Calculated properties

r2SCAN meta-GGA predicts that monoclinic Co5Rh2Ni in Cm has an electronic DOS in a window of about ±0.4 eV centered on the Fermi energy of 0.944 states/eV per atom, a spin polarization near the Fermi level of -63.48 % and a largest on-site spin moment of 2.055 μ_B. HSE06 hybrid DFT predicts that the (100) face of monoclinic Si (silicon) in P21/m (14.2 Å thick hydrogen-passivated film) has an ionization energy of 5.34 eV. r2SCAN+D3(BJ) gives Ga replacing Nb (Ga_Nb) (next to 3 S and 3 Se) in trigonal Nb2Sn2S7Se in P3m1 (site fraction 1/6) a substitutional energy of 1.92 eV. WC predicts that a (100)-oriented slab of Rb2MgHF3 (~10 Å slab cut parallel to the {100} planes of the tetragonal parent structure) has an ionization energy of 4.41 eV. r2SCAN meta-GGA gives an orthorhombic Cu2HgSnS4(010) slab in Pmn21 (film thickness 13.4 Å) a ⟨d_NN⟩ of 2.325 Å, a slab thickness between the outermost nuclei of 11.64 Å and a shortest interatomic distance d_min of 2.240 Å. HSE06 hybrid DFT gives a tetragonal Pb3Sn2S4Se(100) slab in I4mm (film thickness 6.2 Å) (remark: doubtful: the cells may differ in a second way, such as a distortion that only some of them made, so their differences needn't come from the stated change) an electron affinity (EA) of 3.74 eV. HSE06 hybrid DFT predicts that a trigonal RhCoNiAl3(11-20) slab in P3m1 (film thickness 4.1 Å) has an electronic DOS in a window of about ±0.2 eV centered on the Fermi energy of 0.355 states/eV per atom, a spin polarization near the Fermi level of 17.83 % and a largest on-site spin moment of 1.689 μ_B. GGA-PBEsol predicts that a neutral P vacancy defect (Vac_P) in monoclinic KBPO4F in Cc (simulation box of 48 atoms) has a net spin magnetic moment per cell of 1 μ_B and a largest on-site spin moment of 0.404 μ_B. GGA-PBEsol predicts that an orthorhombic Hf3GaN(110) slab in Cmcm (film thickness 12.7 Å) has an E_surf of 2.45 J m-2. GGA-PBEsol gives Mg substituting for Sn in rutile SnO2 in P42/mnm (1 in 8) (remark: doubtful: the moment doesn't fit the electron count, so bands are partly filled on this k-mesh) a calculated width of the largest electronic gap close to E_F of 1.198 eV and a calculated gap between the highest occupied and lowest unoccupied levels of 0.000 eV. Experiment gives undoped SnO2 (P42/mnm) a band gap of 3.3 eV (powder, diffuse-reflectance absorption edge). OFR2 gives Cr replacing W (Cr_W) in hexagonal HfWRuC in P-6m2 (site fraction 1/8) (remark: doubtful: it includes the strain energy of another functional's geometry) a substitutional energy of 0.47 eV. HSE06 hybrid DFT predicts that an orthorhombic Fe3PtPd2(110) slab in Pmmm (film thickness 8.7 Å) has an electronic DOS in a window of about ±0.2 eV centered on the Fermi energy of 0.308 states/eV per atom, a spin polarization near the Fermi level of -25.16 % and a largest on-site spin moment of 3.560 μ_B. MACE-MPA-0 (machine-learned potential) gives tetragonal BaPt2Al2 in P4/nmm an isotropic shear modulus μ (Hill approximation) of 24.53 GPa, a Young's modulus (Voigt–Reuss–Hill average) of 66.51 GPa, a C11 of 121.3 GPa, a C12 of 38.75 GPa, a C13 of 67.22 GPa and a C33 of 103.2 GPa. r2SCAN+D3(BJ) predicts that a neutral Nb vacancy defect (Vac_Nb) (site 1 of 2) in monoclinic SnHfNb2S8 in P2/m (simulation box of 24 atoms) (remark: doubtful: the cell, or its vacuum, may be too small for this result) has an electronic DOS in a window of about ±0.4 eV centered on the Fermi energy of 0.431 states/eV per atom. HSE06 hybrid DFT predicts that neutral antisite N on the P sublattice (N_P) in trigonal In4N2PAs in P3m1 (32-atom supercell, referenced to the pure elements) (remark: doubtful: it includes the strain energy of another functional's geometry) has a formation energy E_f of 0.81 eV. r2SCAN meta-GGA predicts that monoclinic SrTcO3 in C2/m has a ΔE_f of -2.29 eV atom⁻¹. GGA-PBEsol gives a tetragonal Mo4Cr(110) slab in I4/m (film thickness 4.9 Å) an E_surf of 3.43 J m-2. r2SCAN+rVV10 gives neutral antisite Ni on the Nb sublattice (Ni_Nb) in cubic NbNi5 in F-43m (Nb-rich limit, 24-atom supercell) a formation energy E_f of 3.41 eV. r2SCAN+SOC gives a D019 Ti3Sn(10-10) slab in P63/mmc (film thickness 10.1 Å) an electron work function of 4.34 eV. r2SCAN meta-GGA gives Ga replacing Co (Ga_Co) (next to 12 Co) in cubic Co7Al in Fm-3m (site fraction 1/28) an electronic DOS in a window of about ±0.4 eV centered on the Fermi energy of 0.663 states/eV per atom, a spin polarization near the Fermi level of -56.56 % and a largest on-site spin moment of 1.918 μ_B. r2SCAN+SOC predicts that a tetragonal LaPtPdAl2(100) slab in P4/nmm (film thickness 4.4 Å) (remark: doubtful) has an electronic DOS in a window of about ±0.2 eV centered on the Fermi energy of 0.487 states/eV per atom. vdW-DF-cx gives Br substituting for Se in Cs2Pt3Se4 in Fmmm (1 in 16) (remark: doubtful: it includes the strain energy of another functional's geometry) a substitutional energy of 1.02 eV. r2SCAN meta-GGA predicts that Eu replacing La (Eu_La) (6-fold site) in orthorhombic La3NbO7 in Pnma (site fraction 1/12) has a net spin magnetic moment per cell of 6 μ_B and a largest on-site spin moment of 5.913 μ_B. MS1 gives monoclinic Cd8SeS3Te4 in Pm (remark: doubtful: it includes the strain energy of another functional's geometry) a ΔE_f of -0.50 eV atom⁻¹. HSE06 hybrid DFT predicts that neutral antisite Hg on the Zn sublattice (Hg_Zn) (site 3 of 3) in rhombohedral CdHg3Zn3Te7 in R3m (simulation box of 42 atoms) has a calculated width of the largest electronic gap close to E_F of 0.693 eV and a calculated gap between the highest occupied and lowest unoccupied levels of 0.693 eV. GW (G0W0 from r2SCAN) gives a monoclinic Rb2TeO2F4(110) slab in C2/m (film thickness 5.2 Å) (remark: doubtful) a calculated VBM–CBM gap of 7.55 eV. PET-OMat-S (machine-learned potential) predicts that orthorhombic RuCoAl in Cmcm has a frequency of the lowest Γ-point optical mode (negative values denote imaginary frequencies) of 25.37 cm^-1. TM predicts that Mo substituting for W in WCrMn4 in F-43m (1 in 4) has an electronic DOS in a window of about ±0.4 eV centered on the Fermi energy of 1.344 states/eV per atom. HSEsol predicts that the (100) face of triclinic CuTa2O6 (copper(II) tantalate) in P-1 (film thickness 14.6 Å) (remark: not the ground state) has an ionization energy of 7.35 eV. rev-vdW-DF2 predicts that orthorhombic Y2ScTi3Pt3 in Amm2 (remark: doubtful: it includes the strain energy of another functional's geometry) has a ΔE_f of -0.85 eV atom⁻¹. GGA-PBEsol gives triclinic Be4Sn4P6BiSb in P1 (remark: doubtful: it relaxed to a cell whose proportions differ from the given one's by over 8%) an isotropic shear modulus μ (Hill approximation) of 43.27 GPa, a Young's modulus (Voigt–Reuss–Hill average) of 107.3 GPa, a highest Γ-point phonon frequency of the simulation cell of 582.1 cm^-1, an enthalpy of mixing ΔH_mix from the C2 end members Be2Sn2P3Sb and Be2Sn2P3Bi of 0.569 meV/atom, a Poisson's ratio (Voigt–Reuss–Hill average) of 0.240 and a longitudinal wave velocity of the polycrystalline aggregate of 5.056 km/s. HSE06 hybrid DFT gives inverse perovskite Ba3SiO a calculated width of the largest electronic gap close to E_F of 0.694 eV and a calculated gap between the highest occupied and lowest unoccupied levels of 0.694 eV. When Ba3SiO (Pnma) is measured, the band gap is 0.62 eV (orthorhombic inverse perovskite, ceramic, 300 K, diffuse reflectance).